| formula | space group | case | observed | theory | remark | result |
|---|---|---|---|---|---|---|
| cubic CsPbBr<sub>3</sub> | #221 | uniaxial strain ε = +1.2% along [110] | unstrained CsPbBr3 (Pnma): hole mass = 0.24 m_e (single crystal, angle-resolved photoelectron spectroscopy) | DFT (PBEsol) | - | hole effective mass (harmonic mean over directions) 0.136 m₀; energy difference ΔE with respect to the unstrained lattice 0.248 meV atom⁻¹; longitudinal stress in uniaxial tension (+) or compression (−) 0.170 GPa |
| monoclinic SrBiO<sub>3</sub> | - | - | - | HSE06@PBE | - | calculated band gap E<sub>g</sub> 1.15 eV |
| InAlNAs | #25 | - | - | DFT (r2SCAN) | - | volume per atom 18.2 Å3/atom |
| AlBi3In2 | No. 156 | - | - | PET-MAD-S 1.6 (machine-learned potential) | - | Voigt–Reuss–Hill shear modulus 20.05 GPa; Hill-averaged Young's modulus 51.22 GPa; elastic stiffness coefficient c<sub>11</sub> 69.39 GPa; elastic stiffness coefficient c<sub>12</sub> 25.24 GPa; elastic stiffness coefficient c<sub>13</sub> 20.48 GPa; elastic stiffness coefficient c<sub>33</sub> 73.60 GPa |
| InGaAlN<sub>3</sub> | #8 | - | - | DFT (PBE) | doubtful: it includes the strain energy of another functional's geometry | enthalpy of formation -0.53 eV per atom |
| CdAg<sub>2</sub>Sn | #225 | - | - | DFT (PBE) | - | enthalpy of formation 0.04 eV per atom |
| LiPd<sub>2</sub>Sn | #225 | - | - | MACE-MPA-0 (machine-learned potential) | - | B<sub>0</sub> 94 GPa |
| ZrWS<sub>4</sub> | #7 | - | - | PET-MAD-S 1.6 (machine-learned potential) | - | B<sub>0</sub> 108 GPa |
| CaZn<sub>2</sub> | #74 | at a pressure of 1 GPa | CaZn2 (Imma): a = 4.591, b = 7.337, c = 7.667 Å (on the paper's own axes) | DFT (PBEsol) | - | lattice parameter along the a axis 4.484 Å; lattice parameter b 7.191 Å; lattice constant c 7.342 Å; crystallographic density D<sub>x</sub> 4.793 g cm⁻³; average distance from each atom to its closest neighbor 2.734 Å; shortest Ca nearest-neighbour distance 3.059 Å |
| WMo3S8 | Pmm2 | -1.5% biaxial strain in the (010) plane | - | GFN1-xTB (tight binding) | doubtful: it relaxed to a cell whose proportions differ from the given one's by over 8% | volume per atom 17.1 Å3/atom |
| As<sub>4</sub>P<sub>3</sub>Cl<sub>3</sub> | #7 | (001) in-plane biaxial strain of +0.75% | - | PBE+D3(BJ) | - | volume per atom 24.1 Å3/atom |
| CuCo<sub>2</sub>Ni<sub>3</sub> | #12 | - | - | DFT (PBEsol) | - | volume per atom 10.5 Å3/atom |
| InGaS<sub>3</sub> | #155 | - | - | DFT (PBEsol) | - | enthalpy of formation -0.57 eV per atom |
| AuSbTeSe | R3m | - | - | revPBE | - | DOS near E<sub>F</sub> (about ±0.2 eV) 0.327 states/eV per atom |
| TaNbVSi6 | P2 | - | - | DFT (r2SCAN) | doubtful: the k-mesh, or the interpolation on it, may be too coarse | DOS near E<sub>F</sub> (about ±0.2 eV) 0.404 states/eV per atom |
| WMoCSi | #156 | - | - | rSCAN | - | volume per atom 12.5 Å3/atom |